First-principles data

Crystal & Symmetry & Case & Theory & Remark & Result & expt. \\
\hline
Ba₂OI₂ & No. 65 & -1% uniaxial strain parallel to [010] & AM05 & - & calculated lowest direct bandgap 2.597 eV & - \\
ordered AlSe₀.₇₅S₀.₂₅ & No. 156 & under biaxial strain of -1.5% in the (0001) plane & PBE0@PBE & - & calculated lowest direct bandgap 3.805 eV & - \\
Sn₂Ge₂SSe₂Te & No. 6 & at a pressure of 1.5 GPa & HSE06@PBE & doubtful: the step to a band edge, which was taken from another method's bands, may not hold here & calculated lowest direct bandgap 0.661 eV & - \\
ScF₃ & No. 221 & - & revPBE & - & calculated lowest direct bandgap 6.574 eV & - \\
α-quartz GeO2 & P3221 & +1.5% uniaxial strain along [1-100], other dimensions held & WC & - & calculated lowest direct bandgap 2.997 eV & unstrained GeO2 (hexagonal, quartz type, P3121): band gap = 6.6 eV \\
NaBeAs & P63/mmc & started as P63mc & HSE06@PBE & - & calculated lowest direct bandgap 2.047 eV & - \\
ZrHfSi₂O₈ & No. 119 & under biaxial strain of +1% in the (110) plane & DFT-PBEsol & - & calculated lowest direct bandgap 4.781 eV & - \\
Ga2SeS & P3m1 & -4.5% biaxial strain in the (0001) plane & HSE06@PBE & - & calculated lowest direct bandgap 2.957 eV & - \\
FeF₂ & No. 136 & - & DFT-HSE06 & - & calculated lowest direct bandgap 3.885 eV; largest local magnetic moment (spin contribution) 3.427 Bohr magnetons & ordered moment = 3.93 μB (rutile, single crystal, for Fe, high-energy nonresonant magnetic x-ray diffraction) \\
Ti₂PbBaO₆ & No. 38 & - & GLLB-SC & - & calculated lowest direct bandgap 3.269 eV & - \\
SnSi4C5 & I-4m2 & +3.6% shear strain between [100] and [001] & DFT-HSE06 & - & calculated lowest direct bandgap 2.072 eV & - \\
Sn3N4 & I-43d & at 20 GPa & r2SCANh & - & calculated lowest direct bandgap 2.748 eV & Sn3N4 (γ, spinel, Fd-3m) at ambient pressure: band gap = 1.55 eV \\
ScB₃N₄ & No. 44 & at a pressure of 3 GPa & DFT (LDA) & - & calculated lowest direct bandgap 1.833 eV & - \\
SnZnO₃ & No. 155 & relaxed from the R32 structure & HSE06@PBE & - & calculated lowest direct bandgap 3.066 eV & SnZnO3 (R-3): optical gap = 3.7 eV (at an unstated temperature, by optical absorption) \\
RbI & No. 225 & keeping the KI lattice & GLLB-SC & - & calculated lowest direct bandgap 7.421 eV & unstrained RbI (rock salt, Fm-3m): band gap = 6.3 eV (mostly low-temperature values) \\
monoclinic SnK₂Br₆ & - & - & HSE06@PBE & - & calculated lowest direct bandgap 2.844 eV & - \\
SnHgSeTe & No. 187 & - & PBE0 & doubtful: the run may have ended in a false, metastable or unconverged electronic or spin state & calculated lowest direct bandgap 0.555 eV & - \\
Hf₃Ge₃N₈ & No. 174 & - & HSE06@PBE & - & calculated lowest direct bandgap 2.911 eV & - \\
10H-ZnS & P63mc & - & HSE06@PBE & - & calculated lowest direct bandgap 3.433 eV & ZnS (zincblende, F-43m): band gap = 3.54 eV (300 K, direct) \\
PtK₂H₄ & No. 139 & -2.4% uniaxial strain parallel to [100] & HSE06@PBE & - & calculated lowest direct bandgap 3.850 eV & - \\
ordered In₀.₇₅Ga₀.₂₅Se & No. 156 & - & HSE06@PBE & - & calculated lowest direct bandgap 0.950 eV & - \\
SnPtS2Te2 & - & sheet & optB86b-vdW & doubtful: the gap is so narrow that the bands may be crossed or inverted & calculated lowest direct bandgap 0.332 eV & - \\
ordered LiCl₀.₇₅Br₀.₂₅ & No. 12 & under biaxial strain of -2.4% in the (010) plane & PBE0@PBE & - & calculated lowest direct bandgap 7.934 eV & - \\
MgSnO₂ & No. 99 & - & rVV10 & - & calculated lowest direct bandgap 1.946 eV & - \\
SnHfSrBaO₆ & No. 216 & - & RPBE & - & calculated lowest direct bandgap 4.234 eV & - \\
HfPt2SSe5 & - & sheet, -1% uniaxial strain along a shortest lattice vector & PW91 & - & calculated lowest direct bandgap 1.026 eV & - \\
ordered Ge₀.₂₅Si₀.₇₅ & No. 187 & - & DFT-HSE06 & - & calculated lowest direct bandgap 1.407 eV & - \\
MgO & P42/mnm & - & DFT-HSE06 & - & calculated lowest direct bandgap 5.129 eV & MgO (NaCl type, Fm-3m): band gap = 8.0 eV \\
InAlPAs & R3m & +1% biaxial strain in the (0001) plane & HSE06@PBE & - & calculated lowest direct bandgap 1.510 eV & - \\
Li₅SbO₅ & No. 12 & +1.5% uniaxial strain parallel to [001] & GLLB-SC & - & calculated lowest direct bandgap 5.979 eV & - \\
GaAl3N4 & P3m1 & - & DFT-PBEsol & - & calculated lowest direct bandgap 3.249 eV & Al0.75Ga0.25N (alloy, wurtzite, P63mc): band gap = 5.25 eV (film, 300 K, deep-UV photoluminescence) \\
Sn₃CdO₄ & - & sheet, uniaxially strained in-plane by +2%, normal to a shortest lattice vector & HSE06@PBE & - & calculated lowest direct bandgap 2.678 eV & - \\